FeB-type TiSi (space group Pnma) | PBEsol | density of states N(E) averaged over approximately E$_F$ ± 0.2 eV: 0.286 states/eV per atom
K5Cl4I (space group R-3m), at 1 GPa | HSE06 | calculated minimum direct band gap: 4.834 eV
ordered Mg$_{0.5}$Zn$_{0.5}$O (space group R$\bar{3}$m) | LDA+U | cell volume per atom: 9.2 Å^3/atom
Mn$_3$Ru$_3$Ge$_2$ (space group Amm2), in the Mn$_3$Co$_3$Ge$_2$ lattice | PW91 | density of states N(E) averaged over approximately E$_F$ ± 0.2 eV: 0.957 states/eV per atom | spin polarization around the Fermi energy: 12.80 % | maximum spin magnetic moment on a single atom: 1.970 Bohr magnetons
SrH$_2$ (space group Pnma), in the BaH$_2$ lattice | PBEsol | electron band mass: 0.62 m_0
Ga$_8$N$_5$P$_3$ (space group P3m1) | PBE | cell volume per atom: 14.9 Å^3/atom
B20 CoSi (space group P2$_1$3) | AM05 | cell volume per atom: 10.5 Å^3/atom
CuCo (space group R$\bar{3}$m) | PBEsol (remark: doubtful) | magnetic moment per atom: 0.76 μB/atom
ordered YSc$_{0.5}$In$_{0.5}$N$_2$ (space group P2/m), (001) in-plane biaxial strain of -2.4% | PET-OMat-S (machine-learned potential) | E(ε) − E(0): 18.57 meV/atom | average of the two in-plane principal stresses (tension taken as positive): -9.457 GPa
LiBaAs (space group P$\bar{6}$m2), (0001) in-plane biaxial strain of +2.4% | r2SCAN | cell volume per atom: 28.5 Å^3/atom
In2SeS, sheet, +1% uniaxial strain in its plane, at right angles to a shortest lattice vector | PBEsol (remark: without LO-TO splitting) | highest phonon wavenumber at q = 0 (without LO–TO splitting): 286 cm-1
rhombohedral KNbO$_3$ (space group R3m), at 2 GPa | SevenNet-0 (machine-learned potential) | cell volume per atom: 13.4 Å^3/atom; vs expt.: KNbO3 (P4mm) at ambient pressure: volume = 12.98 Å³/atom (diffraction)
GeSb$_2$S$_4$ (space group R$\bar{3}$m), (0001) in-plane biaxial strain of +1% | r²SCAN+rVV10 | density of states N(E) averaged over approximately E$_F$ ± 0.2 eV: 0.368 states/eV per atom | E(ε) − E(0): 2.116 meV/atom | average of the two in-plane principal stresses (tension taken as positive): 1.440 GPa
Sn$_2$ZrPtS$_4$Se$_4$, sheet, ε$_{yy}$ = +3%, other strain components zero, y in-plane and ⊥ shortest lattice vector | PBEsol | E(ε) − E(0): 7.587 meV/atom | 2D uniaxial stress σ (positive in tension): 2.013 N/m
rock-salt HfN | r2SCAN | stiffness matrix element C33: 613.4 GPa | stiffness matrix element C44: 125.1 GPa | Hill-averaged Poisson ratio: 0.253 | longitudinal acoustic velocity (polycrystalline average): 6.057 km s⁻¹ | polycrystalline shear wave velocity: 3.483 km s⁻¹ | Debye temperature from elastic constants: 508.9 K; vs expt.: C44 = 150 GPa (295 K, neutron scattering), Poisson's ratio = 0.25 (cubic), Debye temperature = 421 K (B1, calorimetric, computed per mole of metal atoms, not per mole of all atoms, low-temperature specific heat)
Na$_2$NiGeO$_4$ (space group Pc) | PBE+U | magnetic moment per atom: 0.25 μB/atom
ordered Rb$_{0.5}$K$_{0.5}$MnF$_4$ (space group C2/m) | PBE+U | maximum spin magnetic moment on a single atom: 3.850 Bohr magnetons
geikielite (MgTiO$_3$) (space group R$\bar{3}$) | PBEsol (remark: doubtful) | orientationally averaged effective hole mass (harmonic average): 2.225 m_0
PbSnO$_3$ (space group Pm$\bar{3}$m), in the PbTiO$_3$ lattice | BLYP (remark: without LO-TO splitting) | highest phonon wavenumber at q = 0 (without LO–TO splitting): 801 cm-1
Sc$_2$YAl$_3$O$_9$ (space group Cmmm), at 2 GPa | SevenNet-0 (machine-learned potential) | cell volume per atom: 10.0 Å^3/atom
Ga2AlP2As (space group P3m1) | LDA | cell volume per atom: 20.8 Å^3/atom
Sr$_3$Hf$_2$SnO$_9$ (space group P4/mmm), shear strain of +5.4% between the [110] and [001] directions | RPBE | orientationally averaged effective hole mass (harmonic average): 1.377 m_0
ordered Ga$_{0.5}$Al$_{0.5}$As$_{0.5}$Sb$_{0.5}$ (space group R3m), (0001) in-plane biaxial strain of +1% | PET-MAD-S 1.6+D3(BJ) (machine-learned potential) (remark: without LO-TO splitting) | highest phonon wavenumber at q = 0 (without LO–TO splitting): 333 cm-1
LiAlNb$_2$O$_6$ (space group Pmm2), at 8 GPa | WC | density of states N(E) averaged over approximately E$_F$ ± 0.2 eV: 0.367 states/eV per atom